Calculated properties

[LDA] Ca2IrRhN2 (space group Pmmm, no. 47): volume per atom = 15 Å³/atom
[r²SCAN+D3(BJ)] RbNaZn2P2 (space group P4mm, no. 99): formation energy = -0.5 eV atom⁻¹
[r²SCAN] antiperovskite Sr3SnO (space group Pm-3m, no. 221), under uniaxial strain of -0.8% in the [001] direction (remark: without LO-TO splitting): highest-frequency Γ mode without LO–TO splitting = 264 1/cm
[HSE06] TaCuAl (space group P4/nmm, no. 129) (remark: doubtful: it includes the strain energy of another functional's geometry): formation energy = -0.1 eV atom⁻¹
[r²SCAN+rVV10] SrClI (space group Pnma, no. 62): density = 4.528 g/cc, mean NN distance = 3.148 Å, a = 8.227 Å, lattice constant b = 4.716 Å, lattice constant c = 9.451 Å, average distance from the Sr site to the atoms in its nearest-neighbour shell = 2.996 Å; vs expt.: SrClI (phase not stated): density = 4.1 g/cm³ (Eu2+-doped)
[r²SCAN] BaMg2Pb3S6 (space group C2/m): lowest optical phonon frequency at Γ (imaginary shown as negative) = -50.51 1/cm, one-third of the trace of the high-frequency dielectric tensor = 7.463, zero-frequency electronic refractive index (directional average) = 2.732
[PBEsol] LiScSSe (space group Cc, no. 9): average electron effective mass = 1.07 mₑ
[HSE06] BaPd2Sn2 (space group C2/m, no. 12), under uniaxial strain of +2.4% in the [100] direction, other dimensions fixed: mean density of states in a window of roughly ±0.2 eV centred on EF = 0.456 states/eV per atom, strain energy per atom = 3.187 meV per atom, stress along the uniaxial loading direction (positive for tension) = 1.532 GPa
[vdW-DF-cx] Ir4N (space group Pm-3m, no. 221): mean density of states in a window of roughly ±0.2 eV centred on EF = 1.458 states/eV per atom, isotropic shear modulus μ (Hill approximation) = 76.46 GPa, Young's modulus (Voigt–Reuss–Hill average) = 212.8 GPa, elastic modulus C11 = 511.2 GPa, elastic modulus C12 = 235.3 GPa, elastic modulus C44 = 50.38 GPa
[HSE06] chalcopyrite ZnGeAs2, under uniaxial strain of -3% in the [100] direction, other dimensions fixed (remark: without LO-TO splitting): highest-frequency Γ mode without LO–TO splitting = 288 1/cm; vs expt.: unstrained ZnGeAs2 (I-42d): highest zone-centre phonon = 276 cm⁻¹ (room-temperature micro-Raman)
[PBEsol+DMFT] CuNiIn3 (space group P3m1, no. 156), same cell size and shape as PdNiIn3: largest long-lived d-shell local moment in the paramagnetic state = 0.032 μ_B, maximum equal-time d-shell moment = 0.941 μ_B, quasi-particle mass in units of the bare band mass = 1.100
[HSE06] Ca2Zn3 (space group Immm): computed band gap = 0.0 eV